DFT results

crystal, symmetry, system, method, remark, result, experimental value
NbO2, C2/m, -, revTPSS, doubtful: it includes the strain energy of another functional's geometry, formation energy -2.5 eV atom⁻¹, NbO2 (I41/a): formation enthalpy -799 kJ/mol (298 K)
In3La, P4/mmm, on the lattice of Li3La, r2SCAN, -, Hill-averaged shear modulus GH 22.72 GPa; VRH Young's modulus 58.72 GPa; elastic stiffness constant C11 96.08 GPa; elastic stiffness constant C12 62.09 GPa; elastic stiffness constant C13 25.00 GPa; elastic stiffness constant C33 50.50 GPa, -
SnSi3, R3m, "+1.5% biaxial strain in the (0001) plane, other dimensions held", PBEsol, -, average nearest-neighbor distance ⟨dNN⟩ 2.444 Å; minimum first-shell distance around Sn 2.551 Å; distance from tin to the furthest atom in its first coordination sphere 2.612 Å, -
Co3Al, P-3m1, -3% uniaxial strain along [11-20], PBEsol, -, calculated band-gap energy 0.0 eV, -
In2Sb2Se3Te3, R3m, -, LDA, -, volume per atom 28 Å³/atom, -
copper monoxide (CuO), "P63mc, No. 186", -, SevenNet-0 (machine-learned potential), -, volume per atom 12 Å³/atom, CuO (C2/c): volume 10.13 Å³/atom (diffraction)
NbTaP2, P-6m2, -2% uniaxial strain along [1-100], PBE, -, N(E) within ~0.2 eV of EF 0.165 states/eV per atom; avg. Fermi velocity vF 3.701 10⁵ m/s; energy relative to the unstrained structure 4.385 meV atom⁻¹; applied uniaxial stress (σ > 0 for tension) -4.437 GPa, -
elemental iron (Fe), "Fm-3m, No. 225", -, PET-OMat-S (machine-learned potential), -, Hill-averaged shear modulus GH 99.91 GPa; VRH Young's modulus 229.4 GPa; elastic stiffness constant C11 168.6 GPa; elastic stiffness constant C12 78.61 GPa; elastic stiffness constant C44 169.1 GPa; polycrystalline Poisson's ratio ν (Hill average) 0.148, "Fe (Im-3m): Young's modulus 207 GPa (annealed); Fe (bcc, Im-3m): shear modulus 81 GPa, Poisson's ratio 0.291"
AuSn2Sb2, "C222, No. 21", -, r2SCAN, -, calculated band-gap energy 0.0 eV, -
CsBSe3, "P21/c, No. 14", -1% uniaxial strain along [010], PBEsol, -, energy relative to the unstrained structure 0.172 meV atom⁻¹; applied uniaxial stress (σ > 0 for tension) -0.195 GPa, -
GaAlBN3, "P3m1, No. 156", at 6 GPa, PBE, -, lattice constant a 2.963 Å; c-axis length 14.57 Å; ρ 4.484 g/cm3; average nearest-neighbor distance ⟨dNN⟩ 1.729 Å; minimum first-shell distance around N 1.508 Å; distance from nitrogen to the furthest atom in its first coordination sphere 1.944 Å, -
In3Ga4As3Sb4, "R3m, No. 160", -1.5% uniaxial strain along [0001], PBE, -, volume per atom 30 Å³/atom, -
Al4SeS3, "P3m1, No. 156", -, PBE+D3(BJ), -, electron band mass 0.52 mₑ, -
Cs2ThF6, P-62m, -, PBEsol, -, Hill-averaged shear modulus GH 17.36 GPa; VRH Young's modulus 46.03 GPa; elastic stiffness constant C11 65.15 GPa; elastic stiffness constant C12 35.95 GPa; elastic stiffness constant C13 21.29 GPa, -
GeSb2S4, "R3m, No. 160", -1.5% biaxial strain in the (0001) plane, rev-vdW-DF2, -, strain perpendicular to the (0001) plane 1.744 %, -
Mg3P2, Pn-3m, -0.75% biaxial strain in the (111) plane, PBE, -, energy relative to the unstrained structure 0.974 meV atom⁻¹; mean in-plane stress σ∥ (positive = tensile) -0.961 GPa, -
CuSn4, Ccce, -, LDA, -, formation energy 0.1 eV atom⁻¹, -
PbSn2O3, P4/nmm, +1.5% uniaxial strain along [001], PBE0@PBE, -, calculated band-gap energy 1.6 eV, -
WIn2B2, "Imm2, No. 44", -, PBE, -, N(E) within ~0.2 eV of EF 0.328 states/eV per atom, -
NaLaTi2O6, Pmm2, -, LDA, -, distance from oxygen to the furthest atom in its first coordination sphere 2.004 Å, -
Hg2TeS, "R-3m, No. 166", -, vdW-DF-cx, -, volume per atom 23 Å³/atom, -
silicon(IV) selenide (SiSe2), "P21/c, No. 14", -, LDA, -, formation energy -0.4 eV atom⁻¹, "SiSe2 (Ibam): formation enthalpy -180 kJ/mol, or -0.61 eV/atom (298 K, thermochemical tables)"
WMoS4, P-6m2, -, r²SCAN+D3(BJ), -, "ρ 6.305 g/cm3; average nearest-neighbor distance ⟨dNN⟩ 2.403 Å; lattice constant a 3.169 Å; c-axis length 12.36 Å; ⟨dNN⟩ (Mo site, 6-fold coordination) 2.400 Å", -
titanium (Ti), "Fm-3m, No. 225", -, PBEsol, -, elastic stiffness constant C44 58.54 GPa; polycrystalline Poisson's ratio ν (Hill average) 0.355; polycrystalline longitudinal sound velocity 5.868 km/s; transverse sound velocity vt of the polycrystalline aggregate 2.786 km/s; θD^el 364.8 K, "Ti (P63/mmc): Poisson's ratio 0.34 (>99% pure), longitudinal speed of sound 5.99 km/s (298 K), transverse speed of sound 3182 m/s (293 K); Ti (α, P63/mmc): Debye temperature 420 K (calorimetric)"
SnSi2Ge3, "Imm2, No. 44", -2.4% biaxial strain in the (001) plane, SevenNet-0 (machine-learned potential), -, volume per atom 24 Å³/atom, -
wurtzite magnesium telluride, -, -, PET-MAD-S 1.6 (machine-learned potential), -, volume per atom 34 Å³/atom, volume 33.00 Å³/atom (diffraction)
B6N5As, "R32, No. 155", -, r2SCAN, -, "calculated direct gap Eg,dir 2.088 eV", -
ScBa2NbO6, "P4/mmm, No. 123", +1.5% biaxial strain in the (001) plane, PBE, -, hole conductivity effective mass (directional harmonic mean) 1.729 mₑ; energy relative to the unstrained structure 6.060 meV atom⁻¹; mean in-plane stress σ∥ (positive = tensile) 4.385 GPa, -
Mg3CdZn4O8, "Pm, No. 6", +2% uniaxial strain along [001], PBEsol, -, electron band mass 0.19 mₑ, -
In4TeSeS2, "P3m1, No. 156", -, HSE06, -, "calculated direct gap Eg,dir 0.789 eV", -
YScTaNbO8, P2, -3.6% uniaxial strain along [001], PBEsol, -, hole conductivity effective mass (directional harmonic mean) 1.797 mₑ; energy relative to the unstrained structure 10.68 meV atom⁻¹; applied uniaxial stress (σ > 0 for tension) -7.589 GPa, -
CuAlAsCl, R3m, -, PBEsol, -, electron band mass 0.19 mₑ, -